First-principles data

CaMg2Bi2 (space group P-3m1, no. 164), uniaxial [11-20] strain of -4.5%, laterally clamped / PBE / computed smallest direct gap: 0.721 eV
Cu2AlGaO4 (space group P-3m1, no. 164), at 3 GPa / HSEsol / computed smallest direct gap: 4.006 eV
Ga2AlAsSb2 (space group Imm2), -3% biaxial strain in the (001) plane / PBE0@PBE / computed smallest direct gap: 1.597 eV
Ga2AlP2As (space group P3m1, no. 156) / AM05 / computed smallest direct gap: 1.479 eV
ordered W0.25Mo0.75Se2 (space group Pmm2, no. 25) / HSE06@PBE / computed smallest direct gap: 1.585 eV
zinc carbonate (space group R-3c, no. 167), constrained to the CdCO3 lattice / PBE / computed smallest direct gap: 3.012 eV
lutetium scandate (space group Pnma, no. 62) / PBE / computed smallest direct gap: 4.581 eV
tungsten telluride, isolated sheet / LAK / computed smallest direct gap: 1.088 eV
RbLiSO (space group P3m1) / HSE06@PBE / computed smallest direct gap: 2.083 eV
GeSnSSe3, isolated sheet, constrained to the TiSnSSe3 lattice / HSE06 / computed smallest direct gap: 1.032 eV
GaAlO3 (space group R3c, no. 161) / AM05 / computed smallest direct gap: 4.058 eV [measured: GaAlO3 (alloy, R-3c): band gap 6.45 eV (film, XPS energy-loss onset)]
ordered GaSe0.5S0.5, isolated sheet / WC / computed smallest direct gap: 2.324 eV